Computed values

## Cu₂ZrSb₂ (space group P3̄m1)
PET-OMAD-S (machine-learned potential) results
remark: without LO-TO splitting
highest zone-center phonon frequency: 227 cm-1

## zincblende HgSe (space group F4̄3m), under biaxial strain of +1.5% in the (001) plane, other dimensions fixed
r2SCAN results
remark: without LO-TO splitting
highest zone-center phonon frequency: 107 cm-1
experimental value: unstrained HgSe (F-43m): highest zone-centre phonon = 132 cm⁻¹ (far-infrared reflectivity)

## 2H-CuGaO₂ (space group P6₃/mmc), +1.6% biaxial strain parallel to (0001)
PBE results
remark: without LO-TO splitting
highest zone-center phonon frequency: 710 cm-1
experimental value: unstrained CuGaO2 (rhombohedral delafossite, R-3m): highest zone-centre phonon = 729 cm⁻¹ (Raman spectroscopy)

## Bi₃AlN₄ (space group P4̄3m)
PET-MAD-S 1.6 (machine-learned potential) results
remark: without LO-TO splitting
highest zone-center phonon frequency: 586 cm-1